compound  symmetry  case  functional  remark  result  experimental value
Cd5Hg3S8  P3m1  -  Stillinger-Weber (force field)  -  bulk modulus B0 64 GPa  -
AlB2-type manganese diboride  -  under uniaxial strain of +0.75% in the [1-100] direction  DFT-LDA  -  electronic density of states near the Fermi level (within about 0.4 eV) 0.307 states/eV per atom; largest local spin magnetic moment μ_spin 2.191 μB  unstrained MnB2 (P6/mmm): ordered moment = 2.6 μB (for Mn, 77 K)
Hf2SnPtS8  P3m1  -  DFT-LDA  doubtful: it includes the strain energy of another functional's geometry  formation energy per atom -1.15 eV per atom  -
InB3Sb2As2  Amm2, No. 38  -1.5% (001) biaxial strain  r2SCAN+D3(BJ)-ATM  -  volume per atom 18.9 Å3/atom  -
GdVO4  P4/nbm  -3% uniaxial strain along [110]  HSE06 hybrid DFT  -  lowest optical phonon frequency at Γ (imaginary shown as negative) 104.9 cm⁻¹  -
La2CCl2  P-3m1, No. 164  -  rVV10  -  lowest optical phonon frequency at Γ (imaginary shown as negative) -98.22 cm⁻¹  -
W2Co6AlCu3  I4mm, No. 107  -  HSE12s  doubtful: the cell isn't fully relaxed  net magnetization 0.97 μB/atom  -
thallium gallium disulfide  I4/mcm, No. 140  -  DFT (PBEsol)  -  formation energy per atom -0.57 eV per atom  -
In3Sn  Pm-3m  -  DFT-LDA  -  formation energy per atom 0.00 eV per atom  -
Sn3C  Imm2  -  PET-OMat-S (machine-learned potential)  -  volume per atom 26.9 Å3/atom  -
VPtS3Te  P3m1, No. 156  -  rVV10  -  lowest optical phonon frequency at Γ (imaginary shown as negative) 24.25 cm⁻¹  -
ordered Mg0.5Zn0.5S0.75Te0.25  Amm2, No. 38  under uniaxial strain of -3.6% in the [010] direction  DFT (PBEsol)  -  volume per atom 22.7 Å3/atom  -
ordered Al0.5Ga0.5NbO4  Cm, No. 8  -  r2SCAN meta-GGA  -  lowest optical phonon frequency at Γ (imaginary shown as negative) 117.0 cm⁻¹; mean electronic dielectric constant ε∞ 4.054; polarization-averaged long-wavelength refractive index 2.013  -
CsCl-type RhIn  Pm-3m  -  HISS  -  volume per atom 16.1 Å3/atom  volume = 16.32 Å³/atom (diffraction)
Ni2SnSb  P-6m2, No. 187  +2.4% (0001) biaxial strain  vdW-DF3-opt2  -  volume per atom 17.4 Å3/atom  -
In2AlNAs2  I-4m2, No. 119  +0.5% (001) biaxial strain  PET-OMat-S (machine-learned potential)  -  E_strained − E_unstrained 0.370 meV/atom; avg. in-plane stress (+ = tension) 0.517 GPa  -